Compound, Symmetry, Functional, Volume per atom [Å3/atom], observed
InNiNb6, "Pm-3, No. 200", r2SCAN, 17.5, -
Bi4Sr3O9, "Cc, No. 9", HSE06, 16.7, -
Rb2AgAlSb2, Ibam, r2SCAN+rVV10, 31.3, -
Bi2Se2S, "R-3m, No. 166", HSE06+D3, 26.3, -
La4TiNb3VO15, C2/m, r2SCAN, 13.1, -
rutile TiO2, "P42/mnm, No. 136", r2SCAN+U, 10.4, volume 10.38 Å³/atom (diffraction)
RbNaAl2C4N8, "P21212, No. 18", r2SCAN, 12.0, -
TiAlGe, Cmmm, r2SCAN, 15.8, -
FeCa6N5, "Pbcm, No. 57", r2SCAN, 17.0, -
AlIn7O12, "I41/acd, No. 142", r2SCAN, 12.8, -
Sb2Te2S, "R-3m, No. 166", r2SCAN+D4, 30.2, -
Cu2S, P43212, HSE06, 15.1, volume 15.02 Å³/atom (diffraction)